r2SCAN+D3(BJ) gives W2Mo2Te3SSe4 [Pm] a volume per atom of 22.0 Å3/atom.

GGA-PBEsol predicts that 2H-GaAs has a volume per atom of 23.0 Å3/atom. Experimentally, GaAs (F-43m) has a volume of 22.59 Å³/atom (diffraction).

PET-OMat-S (machine-learned potential) gives InGaAsSb [R3m, No. 160] a volume per atom of 30.2 Å3/atom.

MACE-MPA-0 (machine-learned potential) predicts that HfO2 [P42/nmc] has a volume per atom of 11.3 Å3/atom. Experiment gives HfO2 (P21/c) a volume of 11.53 Å³/atom (diffraction).

PET-OMAD-S (machine-learned potential) predicts that Sn7C [P-43m] has a volume per atom of 29.0 Å3/atom.

MEAM (force field) predicts that PdCo [P3̄m1, No. 164] has a volume per atom of 13.0 Å3/atom.

r2SCAN+rVV10 predicts that InS [R3m] has a volume per atom of 26.3 Å3/atom. In the lab, InS (Pnnm) shows a volume of 23.29 Å³/atom (diffraction).

GGA-PBEsol gives ZrHfSi₂O₈ [I4̄m2, No. 119] a volume per atom of 10.8 Å3/atom.

PET-OMAD-S+D3(BJ) (machine-learned potential) predicts that In₂AsP [P3m1, No. 156] has a volume per atom of 26.0 Å3/atom.

SevenNet-0 (machine-learned potential) predicts that rock salt RbF [Fm3̄m, No. 225] has a volume per atom of 23.5 Å3/atom. In experiments on it, the volume is 22.43 Å³/atom (diffraction).

LDA predicts that KYF2I2 [R3m] has a volume per atom of 25.2 Å3/atom.

GGA-PBE gives SOD-ZnO a volume per atom of 15.1 Å3/atom. When ZnO (P63mc) is measured, the volume is 11.90 Å³/atom (293 K, diffraction).

PET-MAD-S 1.6 (machine-learned potential) gives KRbAgAlF6 [F-43m] a volume per atom of 14.9 Å3/atom.

GGA-PBEsol predicts that Pt₈Si₃Ge [I4/mmm, No. 139] has a volume per atom of 15.6 Å3/atom.

PBE+D3(BJ) predicts that MoZrTeO₈ [P3m1, No. 156] has a volume per atom of 16.7 Å3/atom.

CHGNet 0.3.0 (machine-learned potential) predicts that HfZrO₄ [Pc, No. 7] has a volume per atom of 12.0 Å3/atom.

LAK gives Te [Pm3̄m, No. 221] a volume per atom of 34.0 Å3/atom. Experiment gives Te (P3121) a volume of 34.00 Å³/atom (diffraction).

r²SCAN predicts that CuPtTeS [I4̄m2, No. 119] has a volume per atom of 18.3 Å3/atom.

rigid-ion Morse (force field) predicts that SnGeSi₂O₈ [Pm, No. 6] has a volume per atom of 9.5 Å3/atom.

SevenNet-0 (machine-learned potential) predicts that shandite (Pb₂Ni₃S₂) has a volume per atom of 18.2 Å3/atom. When it is measured, the volume is 17.51 Å³/atom (diffraction).

PET-MAD-S 1.6 (machine-learned potential) gives InSe [Pnnm, No. 58] a volume per atom of 27.6 Å3/atom.

r²SCAN predicts that NaMgF3 [Pnma] has a volume per atom of 11.1 Å3/atom. In experiments on it, the volume is 11.15 Å³/atom (50 K, diffraction).

GGA-PBEsol gives InScYN₃ [Imm2, No. 44] a volume per atom of 12.7 Å3/atom.

MACE-MPA-0 (machine-learned potential) predicts that LiNCO [Cm, No. 8] has a volume per atom of 11.9 Å3/atom.

MACE-MPA-0+D3(BJ) (machine-learned potential) gives MgBaNa₂N₂O₈ [P3̄, No. 147] a volume per atom of 11.8 Å3/atom.

GGA-PBE predicts that wolframite-type TaScO₄ has a volume per atom of 11.8 Å3/atom.

PBE+D3 predicts that matlockite-type SrFCl [P4/nmm] has a volume per atom of 20.0 Å3/atom. In experiments on it, the volume is 19.74 Å³/atom (diffraction).

MACE-MPA-0+D3(BJ) (machine-learned potential) predicts that VTaO₅ [P2₁/m, No. 11] has a volume per atom of 12.2 Å3/atom. In experiments on VTaO5 (Pnma), the volume is 16.19 Å³/atom (diffraction).

PBE+D3(BJ) gives CuNa₅Sb₂ [R3̄m, No. 166] a volume per atom of 25.2 Å3/atom.

CHGNet 0.3.0 (machine-learned potential) predicts that TiWO₄ [I4̄m2, No. 119] (remark: doubtful: it relaxed to a cell whose proportions differ from the given one's by over 8%) has a volume per atom of 12.7 Å3/atom.

GGA-PBEsol gives Zr₃GeO₈ [I4̄2m, No. 121] a volume per atom of 10.9 Å3/atom. Measurements on it find a volume of 10.91 Å³/atom (diffraction).

rVV10 gives SnScGeSbSe₅ [P3m1, No. 156] a volume per atom of 26.2 Å3/atom.